{"formula": "Pb2ZrSnO6", "sg": "Fm-3m", "xc": "DFT-PBEsol", "remark": "without LO-TO splitting", "maximum zone-center phonon frequency (no LO-TO splitting) [1/cm]": 814}
{"formula": "HfVN2", "sg": "P-6m2", "xc": "DFT-PBEsol", "mean density of states in a window of roughly ±0.2 eV centred on E_F [states/eV per atom]": 0.601, "average electron speed at the Fermi level [10⁵ m/s]": 3.924}
{"formula": "Si2GeSn", "sg": "R3m", "xc": "DFT-r2SCAN", "volume per atom [A^3/atom]": 24.2}
{"formula": "Ca2MgPdZn", "sg": "Imm2", "xc": "DFT-PBE", "mean density of states in a window of roughly ±0.2 eV centred on E_F [states/eV per atom]": 0.597}
{"formula": "Pb2SnTiO6", "sg": "P4/mmm", "xc": "DFT-PBEsol", "m_h* (harmonic average over directions) [m0]": 0.493, "Hill shear modulus [GPa]": 90.21, "aggregate Young's modulus Y (VRH) [GPa]": 231.1, "elastic modulus C11 [GPa]": 299.7, "elastic modulus C12 [GPa]": 120.2}
{"formula": "OsTcO6", "sg": "P4/mmm", "case": "+1% strain applied along the [001] axis", "xc": "DFT-PBE", "mean density of states in a window of roughly ±0.2 eV centred on E_F [states/eV per atom]": 0.298}
{"formula": "GeZrO4", "sg": "P-4m2", "observed": "GeZrO4 (I41/a): highest zone-centre phonon 802 cm⁻¹ (powder, Raman spectroscopy)", "xc": "SevenNet-l3i5 (machine-learned potential)", "remark": "without LO-TO splitting", "maximum zone-center phonon frequency (no LO-TO splitting) [1/cm]": 702}
{"formula": "antifluorite lithium telluride", "case": "under 6 GPa pressure", "xc": "DFT-PBE", "static dielectric constant ε_0": 7.3}